Calculated properties

According to r2SCAN, NaIr3B2 (P6/mmm) has a V/N of 13.0 Å³/atom.
According to r2SCAN+U, CCe3Cl5 (C2/c) has a V/N of 26.8 Å³/atom.
At the r2SCAN level, Sr3Pd4Zn4 (I-43m) shows a V/N of 22.0 Å³/atom.
According to r2SCAN, CoPtTi2 (P2/m) has a V/N of 14.4 Å³/atom.
According to r2SCAN, GaPd6Y (P4/mmm) has a V/N of 15.9 Å³/atom.
According to r2SCAN+rVV10, Au2PdSb6 (P-31m) has a V/N of 25.4 Å³/atom.
According to r2SCAN+rVV10, Cs2NaGeSb2 (Ibam) has a V/N of 37.1 Å³/atom.
According to r2SCAN, RbPuO(AsO4) (C2/c) has a V/N of 16.9 Å³/atom.
At the r2SCAN+rVV10 level, C12H10Br4Hg2N4 (P-1) shows a V/N of 13.6 Å³/atom. In the lab, it shows a volume of 13.71 Å³/atom (100 K, diffraction).
According to r2SCAN+U, Co2F6Mg (R3) has a V/N of 12.2 Å³/atom.
At the r2SCAN+rVV10 level, Y2BiS (R-3m) shows a V/N of 25.7 Å³/atom.
According to r2SCAN, Ga3GePtRhSc3 (P-6) has a V/N of 17.3 Å³/atom.
According to r2SCAN, Ba2CaF12Zn3 (R-3m) has a V/N of 14.3 Å³/atom.
According to r2SCAN, Ca3Pd5Ga2 (P4/mbm) has a V/N of 19.2 Å³/atom.
According to r2SCAN, GeO8P2Pb (C2/c) has a V/N of 12.6 Å³/atom.
According to r2SCAN, In4Pd3Rh (P4/mmm) has a V/N of 17.2 Å³/atom.
According to r2SCAN, NbP2Ta (Imm2) has a V/N of 15.8 Å³/atom.
According to r2SCAN, CuSe2 (C2/m) has a V/N of 20.5 Å³/atom. As measured, CuSe2 (Pnnm) has a volume of 20.40 Å³/atom (diffraction).
At the r2SCAN level, HfPdAuIn (F-43m) shows a V/N of 18.3 Å³/atom.
According to r2SCAN, AlMgN2Ti4 (P-6m2) has a V/N of 13.8 Å³/atom.
At the r2SCAN+rVV10 level, K2AuTaS4 (Fddd) shows a V/N of 26.6 Å³/atom.
According to r2SCAN, MoNb (Cmmm) has a V/N of 16.7 Å³/atom.
According to r2SCAN, Sc2PdZn (P4/mmm) has a V/N of 18.1 Å³/atom.
According to r2SCAN, Co3Pt4V2 (C2/m) has a V/N of 13.4 Å³/atom.
According to r2SCAN+rVV10, Au3HfTe4 (P-43m) has a V/N of 29.1 Å³/atom.
According to r2SCAN, As2PdZr6 (P-62m) has a V/N of 20.1 Å³/atom.
At the r2SCAN+U+rVV10 level, I7OV3 (P3m1) shows a V/N of 30.9 Å³/atom.
At the r2SCAN+rVV10 level, AtFRa (P4/nmm) shows a V/N of 32.1 Å³/atom.
According to r2SCAN, Al3PdSr (Cmcm) has a V/N of 20.7 Å³/atom.
At the r2SCAN level, Ta3AsP6O24 (R3) shows a V/N of 14.2 Å³/atom.
According to r2SCAN+U+rVV10, C2H14F4N2O2V (P-1) has a V/N of 7.7 Å³/atom. Measurements on it find a volume of 8.27 Å³/atom (125 K, diffraction).
At the r2SCAN level, K2NpTaO6 (Fm-3m) shows a V/N of 14.2 Å³/atom.